Calculated properties

r2SCAN+rVV10 run on tetragonal thallium silver gold chloride Tl2AgAuCl4 (#132) finished: bulk modulus = 28 GPa
r2SCAN run on trigonal cesium cobalt iron oxide Cs4Co2Fe2O9 (#147) finished: computed least direct gap = 1.46 eV
r2SCAN run on orthorhombic Zr-Cr-Al compound ZrCrAl (#63) finished: formation energy = -0.3 eV/atom
r2SCAN+U run on rhombohedral KCr(CO3)2 (#148) (remark: the magnetic order is undecided) finished: net magnetic moment = 0.3 μB/atom
r2SCAN run on hexagonal Sc-Mg-Ni-Pb compound Sc3Mg2NiPb3 (#193) finished: volume = 22 Å³/atom
r2SCAN run on orthorhombic ScTiSiP (#63) finished: volume = 17 Å³/atom
PBE run on Ir2HfGe (P63/mmc) finished: formation energy = -0.7 eV/atom
PBE run on Cs2CdO2 (I4/mmm) finished: computed least direct gap = 1.80 eV
r2SCAN+rVV10 run on Ba3As2S8 (P-3m1) finished: computed least direct gap = 1.45 eV
r2SCAN run on orthorhombic VO2 (vanadium dioxide) (#61) finished: largest atomic moment = 0.81 μB, magnetisation = 0.38 T, size of the spin polarisation at Fermi level = 100 %, lead of parallel spins over the best other order = 34 meV per magnetic atom
r2SCAN+rVV10 run on cubic sodium palladium iodide Na6PdI8 (#225) finished: formation energy = -1.2 eV/atom
r2SCAN+rVV10 run on rhombohedral PdGeF6 (#148) finished: formation energy = -2.2 eV/atom
PBE run on tetragonal europium ruthenium silicide EuRu2Si2 (#139) finished: formation energy = -0.8 eV/atom
HSE06 run on rhombohedral lanthanum tungsten nitride finished: computed band gap = 2.0 eV; vs experiment: band gap 1.2 eV (powder)
r2SCAN+D3 run on zircon-type lutetium orthophosphate finished: density = 6.57 g/cm³, energy above competing phases = -192 meV/atom; vs experiment: density 6.53 g/cm³
r2SCAN+rVV10 run on monoclinic Lu3NCl6 (#12) finished: net magnetic moment = 0.0 μB/atom